Formula & Symmetry & experiment & Functional & Result \\
\hline
Cs$_{2}$PtH$_{6}$ & Fm$\bar{3}$m & - & DFT-r2SCAN & Poisson's ratio (Hill average) 0.323; longitudinal speed of sound in a polycrystal 2.247 km/s; transverse speed of sound in a polycrystal 1.149 km/s; elastic Debye temperature 140.8 K \\
tin nitride & I$\bar{4}$3d & Sn3N4 (Fd-3m): nanoindentation hardness = 13 GPa (polycrystal, load 0.003 N, nanoindentation) & DFT-r2SCAN & Poisson's ratio (Hill average) 0.276; Vickers hardness (empirical estimate) 7.330 GPa \\
cubic SrHfO3 & Pm-3m & SrHfO3 (orthorhombic perovskite, Pnma): longitudinal speed of sound = 6118 m/s, or 6.118 km/s (ceramic, 298 K, 91% dense, ultrasonic pulse-echo), transverse speed of sound = 3531 m/s (ceramic, 298 K, 91% dense, ultrasonic pulse-echo), Debye temperature = 490 K (ceramic, from elastic constants, 91% dense, ultrasonic pulse-echo) & DFT (LDA) & Poisson's ratio (Hill average) 0.256; longitudinal speed of sound in a polycrystal 6.572 km/s; transverse speed of sound in a polycrystal 3.762 km/s; elastic Debye temperature 522.6 K \\
lithium zinc nitride & F$\bar{4}$3m & - & vdW-DF-C09 & Poisson's ratio (Hill average) 0.209; longitudinal speed of sound in a polycrystal 8.010 km/s; transverse speed of sound in a polycrystal 4.858 km/s; elastic Debye temperature 750.6 K \\
β-strontium bromide & Fm$\bar{3}$m & - & PW91 & Poisson's ratio (Hill average) 0.349; longitudinal speed of sound in a polycrystal 3.284 km/s; transverse speed of sound in a polycrystal 1.581 km/s; elastic Debye temperature 162.6 K \\
Hf4C3N & Pm-3m & - & DFT-r2SCAN & Poisson's ratio (Hill average) 0.187; longitudinal speed of sound in a polycrystal 6.468 km/s; transverse speed of sound in a polycrystal 4.013 km/s; elastic Debye temperature 572.4 K \\
LiBF4 & P-43m & - & DFT-PBEsol & Poisson's ratio (Hill average) 0.330; longitudinal speed of sound in a polycrystal 4.987 km/s; transverse speed of sound in a polycrystal 2.515 km/s; elastic Debye temperature 391.4 K \\
B3 beryllium telluride & - & - & r2SCAN+D4 & Poisson's ratio (Hill average) 0.215; longitudinal speed of sound in a polycrystal 4.846 km/s; transverse speed of sound in a polycrystal 2.920 km/s; elastic Debye temperature 340.9 K \\
silicon & - & Poisson's ratio = 0.223, Vickers hardness = 11.7 GPa (175 g load), longitudinal speed of sound = 9 km/s (anisotropic), transverse speed of sound = 5.41 km/s, Debye temperature = 645 K (single crystal, 280 K) & DFT (LDA) & Poisson's ratio (Hill average) 0.231; Vickers hardness (empirical estimate) 9.500 GPa; longitudinal speed of sound in a polycrystal 8.742 km/s; transverse speed of sound in a polycrystal 5.172 km/s; elastic Debye temperature 630.2 K \\
Ag3As & Pm-3m & - & DFT-PBE & Poisson's ratio (Hill average) 0.379; longitudinal speed of sound in a polycrystal 3.629 km/s; transverse speed of sound in a polycrystal 1.603 km/s; elastic Debye temperature 203.8 K \\
spinel zirconium(IV) nitride & - & - & DFT-PBEsol & Poisson's ratio (Hill average) 0.328; longitudinal speed of sound in a polycrystal 7.509 km/s; transverse speed of sound in a polycrystal 3.799 km/s; elastic Debye temperature 533.8 K \\
KF & Fm-3m & Poisson's ratio = 0.28, longitudinal speed of sound = 4.64 km/s (at 298 K), transverse speed of sound = 2.548 km/s (NaCl structure, polycrystal, derived from elastic constants and density, VRH average), Debye temperature = 336 K (calorimetric, low-temperature limit) & DFT-PBE & Poisson's ratio (Hill average) 0.262; longitudinal speed of sound in a polycrystal 4.628 km/s; transverse speed of sound in a polycrystal 2.630 km/s; elastic Debye temperature 321.1 K \\